formula, symmetry, method, remark, second-order elastic constant C33 [GPa], second-order elastic constant C44 [GPa], second-order elastic constant C66 [GPa], measured
rutile iron(II) fluoride, P42/mnm, revPBE+D3, D3 may have made this false, 149, 32.0, 72.0, C33 184 GPa (1.5 K)
C14 TiCr2, -, SCAN, -, 317, 55.3, 91.6, -
Ca(OH)2, P-3m1, LDA, -, 72.8, 14.7, 39.2, "C33 32.6 GPa (portlandite), C44 12 GPa (portlandite, single crystal, Brillouin spectroscopy), C66 35 GPa (portlandite, single crystal, Brillouin spectroscopy)"
Cr2GeC MAX phase, P63/mmc, r2SCAN, -, 190, 97.4, 66.3, -
scheelite-type calcium tungstate, -, LAK, -, 140, 37.4, 47.3, "C33 135.6 GPa (4.2 K, ultrasound velocities), C44 34 GPa (single crystal, 293 K), C66 38.7 GPa (tetragonal, single crystal, 298 K)"
barium hexaboride, Pm-3m, BEEF-vdW, -, 382, 106, 106, -
diamond cubic Si, Fd-3m, PBE+D3, -, 156, 76.2, 76.2, "C33 166.1 GPa (single crystal, sample axes, axes 1 and 2 not cube axes, laser ultrasonics group velocity), C44 79 GPa (diamond, single crystal, 298 K, p-type, 160 ohm cm, Debye-Sears effect)"
A15 trimolybdenum silicide, Pm-3n, revTPSS, -, 514, 123, 123, "C44 130 GPa (single crystal, nanoindentation)"
manganese tetraboride, P21/c, r2SCAN+D4, -, 547, 261, 250, -
spinel zinc gallate, Fd-3m, vdW-DF-cx, -, 249, 109, 109, -
C15 TaV2, Fd-3m, rev-vdW-DF2, -, 260, 29.9, 29.9, -
ScAlO3 perovskite, Pnma, SCAN, -, 419, 130, 170, -
germanium, -, r2SCAN, -, 126, 67.3, 67.3, C44 67.1 GPa (diamond structure)
bismuth zinc oxyborate, Pba2, vdW-DF-cx, -, 172, 56.5, 44.9, -
α-tungsten monoboride, -, r2SCAN+D4, -, 632, 248, 277, -
triclinic copper tungstate, P-1, rVV10, -, 176, 68.7, 67.7, -